Crystal, Space group, Case, experiment, Theory, Remark, Result
zinc selenogallate, P-42m, -, -, r²SCAN50, -, volume per atom 23.5 Å^3/atom
TiWPtAl3, Amm2, -, -, r2SCAN, -, theoretical energy gap 0.00 eV
tungstia, P-421m, ε_biax = -2.25% in the (100) plane, unstrained WO3 (P21/c): volume 13.24 Å³/atom (diffraction), HSE06, -, volume per atom 13.6 Å^3/atom
SnHgK2Se4, I-42m, ε_biax = +1.5% in the (001) plane, -, r²SCAN+rVV10, -, strain energy 1.952 meV per atom; avg. in-plane stress (+ = tension) 0.766 GPa
AuRbKBr3I, Pm, -, -, r2SCAN, -, ΔEf -1.29 eV/atom
GaPS2Se2, C2, -, -, PET-OMAD-S+D3(BJ) (machine-learned potential), doubtful: it relaxed to a cell whose proportions differ from the given one's by over 8%, volume per atom 21.8 Å^3/atom
RhKTe2, R-3m, -, -, LAK, -, ΔEf -0.72 eV/atom
Nb2TaS6H3, Cm, same cell size and shape as TaNb2Se6H3, -, DSH, -, theoretical energy gap 2.50 eV